| Crystal | Space group | Case | measured | Method | Result |
|---|---|---|---|---|---|
| SnSTe | P3m1 | antimony atom occupying a tellurium lattice site (site 2 of 2), sublattice concentration 1/8 | - | r²SCAN+D3(BJ) | unit cell dimension a 3.890 Å; cell parameter along the c axis 12.65 Å; doped-site bond distance d_avg, averaged over the 3 nearest neighbours 2.837 Å; relative change in mean atomic volume 1.118 % |
| HfZr3N4 | Pm-3m | - | - | r²SCAN | unit cell dimension a 4.569 Å |
| InGa2N3 | P3m1 | silicon atom occupying a gallium lattice site (site 1 of 4), sublattice concentration 1/12 | - | GGA-PBEsol | unit cell dimension a 3.285 Å; cell parameter along the c axis 16.25 Å; doped-site bond distance d_avg, averaged over the 4 nearest neighbours 1.807 Å; relative change in mean atomic volume -0.249 % |
| TaRuSb | F-43m | Co substituting for Ru, 1 in 8 | - | GGA-PBEsol | unit cell dimension a 6.098 Å; doped-site bond distance d_avg, averaged over the 8 nearest neighbours 2.595 Å; relative change in mean atomic volume -1.244 % |
| beta-Ge3N4 | P63/m | - | a = 8.038, c = 3.074 Å (powder); Ge3N4 (phase not stated): density 5.25 g/cm³ (300 K) | GGA-PBEsol | unit cell dimension a 8.051 Å; cell parameter along the c axis 3.082 Å; calculated density 5.258 g/cc; mean distance to the closest neighbouring atom 1.836 Å; smallest interatomic separation 1.833 Å |
| NaCl-type tin antimonide | - | indium atom occupying an antimony lattice site, sublattice concentration 1/16 | - | GGA-PBEsol | unit cell dimension a 6.088 Å; doped-site bond distance d_avg, averaged over the 6 nearest neighbours 3.062 Å; relative change in mean atomic volume -0.101 % |
| Li4Pt3Pd3B2 | P21 | - | - | GGA-PBEsol | unit cell dimension a 6.655 Å; unit cell dimension b 6.892 Å; cell parameter along the c axis 6.679 Å |
| rhombohedral perovskite potassium niobate | - | strontium atom occupying a potassium lattice site, sublattice concentration 1/7 | - | GGA-PBEsol | unit cell dimension a 5.641 Å; cell parameter along the c axis 6.909 Å; doped-site bond distance d_avg, averaged over the 12 nearest neighbours 2.772 Å; relative change in mean atomic volume -1.075 % |
| rutile rhodium dioxide | - | nitrogen atom occupying an oxygen lattice site, sublattice concentration 1/16 | - | r²SCAN | unit cell dimension a 4.493 Å; cell parameter along the c axis 3.089 Å; doped-site bond distance d_avg, averaged over the 3 nearest neighbours 1.895 Å; relative change in mean atomic volume 0.138 % |
| Mg2ZnO3 | P-3m1 | N substituting for O (next to 3 Mg and 3 Zn), under +3% of biaxial strain in the (0001) plane ({111} on the underlying cubic axes), 1 in 12 | - | GGA-PBEsol | unit cell dimension a 3.086 Å; cell parameter along the c axis 7.223 Å; doped-site bond distance d_avg, averaged over the 6 nearest neighbours 2.140 Å; relative change in mean atomic volume 0.414 % |
| RhPt | R-3m | - | - | GGA-PBEsol | unit cell dimension a 2.728 Å; cell parameter along the c axis 13.28 Å; calculated density 17.35 g/cc; mean distance to the closest neighbouring atom 2.716 Å; smallest interatomic separation 2.716 Å |
| ThWB4 | Cmmm | tantalum atom occupying a tungsten lattice site, sublattice concentration 1/4 | - | r²SCAN | unit cell dimension a 7.532 Å; unit cell dimension b 9.675 Å; cell parameter along the c axis 3.775 Å; doped-site bond distance d_avg, averaged over the 11 nearest neighbours 2.464 Å; relative change in mean atomic volume 0.824 % |
| scheelite-type lead molybdate | - | tungsten atom occupying a molybdenum lattice site, sublattice concentration 1/4 | - | r²SCAN | unit cell dimension a 5.462 Å; cell parameter along the c axis 12.06 Å; doped-site bond distance d_avg, averaged over the 4 nearest neighbours 1.787 Å; relative change in mean atomic volume 0.191 % |
| InGaPAs | R3m | - | - | GGA-PBEsol | unit cell dimension a 4.069 Å; cell parameter along the c axis 20.13 Å; calculated density 5.014 g/cc; mean distance to the closest neighbouring atom 2.469 Å; smallest interatomic separation 2.442 Å |
| SbPbAsO6 | P312 | - | - | r²SCAN | unit cell dimension a 5.114 Å; cell parameter along the c axis 5.456 Å; calculated density 6.718 g/cc; mean distance to the closest neighbouring atom 1.947 Å; smallest interatomic separation 1.853 Å |
| TiNbO4 | Cmmm | - | - | GGA-PBEsol | unit cell dimension a 6.621 Å; unit cell dimension b 6.759 Å; cell parameter along the c axis 2.952 Å; calculated density 5.148 g/cc; mean distance to the closest neighbouring atom 1.980 Å; smallest interatomic separation 1.967 Å |
| In4Al4P4Sb3As | R3m | Pb substituting for In (next to 3 P and 1 Sb), 1 in 8 | - | GGA-PBE | unit cell dimension a 8.589 Å; cell parameter along the c axis 20.86 Å; doped-site bond distance d_avg, averaged over the 4 nearest neighbours 2.788 Å; relative change in mean atomic volume 1.505 % |
| SnSiGe2 | P-4m2 | carbon atom occupying a germanium lattice site, sublattice concentration 1/16 | - | r²SCAN | unit cell dimension a 4.057 Å; cell parameter along the c axis 5.790 Å; doped-site bond distance d_avg, averaged over the 4 nearest neighbours 2.138 Å; relative change in mean atomic volume -3.804 % |
| villiaumite (sodium fluoride) | - | mercury atom occupying a sodium lattice site, sublattice concentration 1/16 | - | GGA-PBE | unit cell dimension a 4.763 Å; doped-site bond distance d_avg, averaged over the 6 nearest neighbours 2.548 Å; relative change in mean atomic volume 4.430 % |
| ScAlO3 (scandium aluminate) | R3 | titanium atom occupying a scandium lattice site (site 2 of 2), sublattice concentration 1/8 | - | GGA-PBEsol | unit cell dimension a 5.136 Å; cell parameter along the c axis 13.54 Å; doped-site bond distance d_avg, averaged over the 6 nearest neighbours 2.061 Å; relative change in mean atomic volume -0.162 % |
| TaW2Si6 | C2/m | - | - | r²SCAN | unit cell dimension a 8.544 Å; unit cell dimension b 3.223 Å; cell parameter along the c axis 9.710 Å; calculated density 9.619 g/cc; mean distance to the closest neighbouring atom 2.623 Å; conventional unit cell angle β 112.2 deg |
| SnGe2Si3N8 | Pm | carbon atom occupying a nitrogen lattice site (site 2 of 8), x_C = 6.25% | - | GGA-PBEsol | unit cell dimension a 7.949 Å; unit cell dimension b 3.040 Å; cell parameter along the c axis 8.045 Å; doped-site bond distance d_avg, averaged over the 3 nearest neighbours 1.826 Å; relative change in mean atomic volume 1.487 % |
| Sc9Al9S2N16 | P31m | far configuration | - | GGA-PBE | unit cell dimension a 5.798 Å; cell parameter along the c axis 16.39 Å; shortest S–S distance 5.418 Å |
| W2Mo2GeSi7 | Pm | - | - | GGA-PBEsol | unit cell dimension a 4.537 Å; unit cell dimension b 4.537 Å; cell parameter along the c axis 7.865 Å |
| L12 Fe3Ga | - | - | a = 3.701 Å (diffraction) | GGA-PBEsol | unit cell dimension a 3.598 Å |
| GaAs (gallium arsenide) | - | aluminum atom occupying a gallium lattice site, sublattice concentration 1/16 | - | GGA-PBEsol | unit cell dimension a 5.690 Å; doped-site bond distance d_avg, averaged over the 4 nearest neighbours 2.459 Å; relative change in mean atomic volume 0.008 % |
| Hf3WAl2C2 | P3m1 | - | - | GGA-PBEsol | unit cell dimension a 3.174 Å; cell parameter along the c axis 14.03 Å |
| PtCuAl3 | P-3m1 | cobalt atom occupying an aluminum lattice site (next to 6 Al, 1 Cu and 4 Pt), sublattice concentration 1/18 | - | GGA-PBE | unit cell dimension a 4.221 Å; cell parameter along the c axis 10.19 Å; doped-site bond distance d_avg, averaged over the 11 nearest neighbours 2.732 Å; relative change in mean atomic volume -0.313 % |
| delta-MoN | P63mc | C substituting for N (site 2 of 2), 1 in 16 | - | GGA-PBE | unit cell dimension a 5.751 Å; cell parameter along the c axis 5.671 Å; doped-site bond distance d_avg, averaged over the 6 nearest neighbours 2.168 Å; relative change in mean atomic volume 0.191 % |
| PdNiSi2 | Pmc21 | - | - | GGA-PBEsol | unit cell dimension a 3.372 Å; unit cell dimension b 5.842 Å; cell parameter along the c axis 5.348 Å; calculated density 6.975 g/cc; mean distance to the closest neighbouring atom 2.325 Å; smallest interatomic separation 2.302 Å |
| bcc tantalum | - | - | a = 3.3 Å (bcc, 298 K) | GGA-PBEsol | unit cell dimension a 3.283 Å |
| ScIn2AlGa2N6 | Cm | selenium atom occupying a nitrogen lattice site (next to 3 In and 1 Sc), sublattice concentration 1/18 | - | r²SCAN | unit cell dimension a 12.47 Å; unit cell dimension b 3.356 Å; cell parameter along the c axis 8.032 Å; doped-site bond distance d_avg, averaged over the 4 nearest neighbours 2.542 Å; relative change in mean atomic volume 4.015 % |